{"formula": "Co3Ru2Cu2", "sg": "C2/m", "xc": "PBEsol", "average volume per atom [Å^3/atom]": 12}
{"formula": "MgAg5", "sg": "C2/m", "xc": "HISS+SOC", "average volume per atom [Å^3/atom]": 18}
{"formula": "In2P2SnO8", "sg": "#147", "xc": "r2SCAN+rVV10", "average volume per atom [Å^3/atom]": 16}
{"formula": "IrY4O3", "sg": "#65", "xc": "SevenNet-0 (machine-learned potential)", "average volume per atom [Å^3/atom]": 17}
{"formula": "Y4CPb2", "sg": "#139", "xc": "r2SCAN", "average volume per atom [Å^3/atom]": 27}
{"formula": "CoNiSi2", "sg": "P21", "case": "+3.6% biaxial strain in the (010) plane", "xc": "r2SCAN", "average volume per atom [Å^3/atom]": 11}
{"formula": "B7N4P3", "sg": "#119", "case": "+3% uniaxial strain parallel to [100]", "xc": "HSE06", "average volume per atom [Å^3/atom]": 8}
{"formula": "PdSe2", "sg": "#14", "case": "(010) biaxial strain, ε = -3%", "xc": "optPBE-vdW", "average volume per atom [Å^3/atom]": 22, "observed": "unstrained PdSe2 (Pbca): volume 21.20 Å³/atom (diffraction)"}
{"formula": "SnCu2SeS2", "sg": "#9", "xc": "r2SCANh", "average volume per atom [Å^3/atom]": 21}
{"formula": "cubic perovskite NbBaO3", "case": "at 2 GPa", "xc": "vdW-DF2", "average volume per atom [Å^3/atom]": 15, "observed": "NbBaO3 (Pm-3m) at ambient pressure: volume 13.18 Å³/atom (diffraction)"}
{"formula": "In2IrSr", "sg": "#63", "xc": "r2SCAN", "average volume per atom [Å^3/atom]": 24}
{"formula": "Al6GaNAs6", "sg": "#8", "xc": "r2SCAN", "average volume per atom [Å^3/atom]": 21}
{"formula": "Al3AuRh2Hf3", "sg": "#189", "xc": "SevenNet-0 (machine-learned potential)", "remark": "doubtful: it relaxed to a cell whose proportions differ from the given one's by over 8%", "average volume per atom [Å^3/atom]": 17}
{"formula": "CuCo2", "sg": "#10", "xc": "EAM (force field)", "average volume per atom [Å^3/atom]": 11}
{"formula": "Co4WNb5", "sg": "#123", "xc": "PET-OMat-S (machine-learned potential)", "remark": "doubtful: it relaxed to a cell whose proportions differ from the given one's by over 8%", "average volume per atom [Å^3/atom]": 15}
{"formula": "Cr10WRe", "sg": "#2", "xc": "HISS", "average volume per atom [Å^3/atom]": 12}
{"formula": "C1b MnNiSb", "case": "(001) biaxial strain, ε = +1.5%", "xc": "PBEsol", "average volume per atom [Å^3/atom]": 17, "observed": "unstrained MnNiSb (F-43m): volume 17.35 Å³/atom (diffraction)"}
{"formula": "NiIr8", "sg": "#139", "xc": "GFN1-xTB (tight binding)", "average volume per atom [Å^3/atom]": 15}
{"formula": "Hf2LiCl6", "sg": "#162", "case": "at 2 GPa", "xc": "HSE06", "average volume per atom [Å^3/atom]": 21}
{"formula": "Ti3SbO2", "sg": "#164", "case": "at 9 GPa", "xc": "HSE06", "average volume per atom [Å^3/atom]": 12}
{"formula": "TiRh7", "sg": "Fm-3m", "case": "-2% biaxial strain in the (110) plane", "xc": "PBEsol", "average volume per atom [Å^3/atom]": 13}
{"formula": "Ga2TeS", "sg": "#164", "case": "-0.8% uniaxial strain parallel to [1-100]", "xc": "HSE06+D3", "average volume per atom [Å^3/atom]": 26}
{"formula": "Ni7V", "sg": "#225", "xc": "r2SCAN", "remark": "doubtful", "average volume per atom [Å^3/atom]": 11}
{"formula": "Sn3GeSi2", "sg": "#119", "xc": "SCAN", "average volume per atom [Å^3/atom]": 28}
{"formula": "Ni2Co2PtSi10", "sg": "#160", "xc": "LDA", "average volume per atom [Å^3/atom]": 13}
{"formula": "Sr2IrGe", "sg": "R3m", "xc": "TM", "average volume per atom [Å^3/atom]": 32}
{"formula": "ZnNa4Sb2", "sg": "#166", "xc": "r2SCAN", "average volume per atom [Å^3/atom]": 32}
{"formula": "Zr4TiHfSi4", "sg": "#83", "case": "(001) biaxial strain, ε = -2%", "xc": "PBEsol", "average volume per atom [Å^3/atom]": 17}
{"formula": "BiPd2Y", "sg": "#123", "case": "P4/mmm-ordered, unlike-pair fraction 67%", "xc": "PBEsol", "average volume per atom [Å^3/atom]": 20}
{"formula": "GeSi7C2", "sg": "#44", "xc": "HSE06", "average volume per atom [Å^3/atom]": 16}
{"formula": "Sb2TeO6", "sg": "#41", "xc": "PBEsol", "average volume per atom [Å^3/atom]": 14}
{"formula": "HfSbO4", "sg": "#12", "xc": "vdW-DF2", "average volume per atom [Å^3/atom]": 15}